First-principles data

Pt2La3CaSi2 (P1) / PBEsol / V/N 24.5 Å3/atom
ZrHf3O8 (P-4m2), -2% biaxial strain in the (001) plane / SevenNet-l3i5 (machine-learned potential) / V/N 11.0 Å3/atom
Na2SiAsP (Ima2) / r2SCAN / V/N 22.7 Å3/atom
Ge5Se6 (R-3m) / rev-vdW-DF2 / V/N 22.6 Å3/atom
chalcopyrite AlAgSe2, +0.5% uniaxial strain along [001] / MACE-MPA-0 (machine-learned potential) / V/N 25.4 Å3/atom; vs expt.: unstrained AlAgSe2 (I-42d): volume 23.83 Å³/atom (diffraction)
C3Te2 (Cmce), at 4 GPa / rev-vdW-DF2 / V/N 16.9 Å3/atom
ZnPb5Se5Te (P3) / r2SCAN / V/N 35.1 Å3/atom
Al3Ga2InAs6 (P3m1), -0.8% uniaxial strain along [11-20] / PBEsol / V/N 23.7 Å3/atom
Zn2Ga2Co3 (R-3m) / PET-OMat-S (machine-learned potential) / V/N 13.3 Å3/atom
ZrZnCu2Se4 (C2) / PET-OMat-S (machine-learned potential) / V/N 23.6 Å3/atom
Pb2Sr2KRb3 (Pm) / PET-OMAD-S (machine-learned potential) / V/N 51.2 Å3/atom
Cu2SnBaP2 (P-3m1) / SevenNet-0 (machine-learned potential) / V/N 20.9 Å3/atom
Pd8CeLa3Cd4 (R-3m) / PBEsol / V/N 21.0 Å3/atom
Zr2HfGeO8 (I4/mmm) / r2SCAN / V/N 10.5 Å3/atom
SrB2S4 (Cccm) / r2SCAN / V/N 19.6 Å3/atom; vs expt.: SrB2S4 (R-3): volume 21.93 Å³/atom (diffraction)
Ag3NaK2C6 (C2/m) / HSE06 / V/N 23.0 Å3/atom
Ta5Mn3 (P4/mmm), +2.25% uniaxial strain along [001] / MACE-MPA-0 (machine-learned potential) / V/N 15.5 Å3/atom
In3Ag3Y2Gd (Amm2), -0.5% biaxial strain in the (001) plane / PET-OMat-S (machine-learned potential) / V/N 23.7 Å3/atom
Al3Ga5TeSe7 (P3m1), at 1.5 GPa / PET-OMAD-S+D3(BJ) (machine-learned potential) / V/N 22.8 Å3/atom
Al3Sc9N2 (P-3m1) / r2SCAN / V/N 18.6 Å3/atom
C5H4N2O2 (P2_1/m), at 4 GPa / r2SCAN+D3(BJ) / V/N 8.2 Å3/atom; vs expt.: C5H4N2O2 (P21/m) at ambient pressure: volume 10.17 Å³/atom (293 K, diffraction)
ZnCdMgSe2S (P1), P1 order with 56% unlike pairs / HSE06 / V/N 24.8 Å3/atom
NbCuO3 (P2_1/c), -0.8% biaxial strain in the (100) plane / MACE-MPA-0 (machine-learned potential) / V/N 11.6 Å3/atom; vs expt.: unstrained NbCuO3 (C2/m): volume 13.54 Å³/atom (diffraction)
HfNbRuNi (P4mm) / PBEsol / V/N 15.3 Å3/atom